- honeycomb IrNa2O3: revTPSS spin moment of Ir 0.46 μB [lab value: ordered moment 0.22 μB (single crystal, for Ir, single-crystal neutron diffraction)]
- B2 IrZr: vdW-DF2 spin moment of Ir 0.00 μB
- B2 IrLu: revPBE+D3 spin moment of Ir 0.00 μB
- IrHo in Pm-3m: MS2 (remark: 4f moments left out) spin moment of Ir 0.00 μB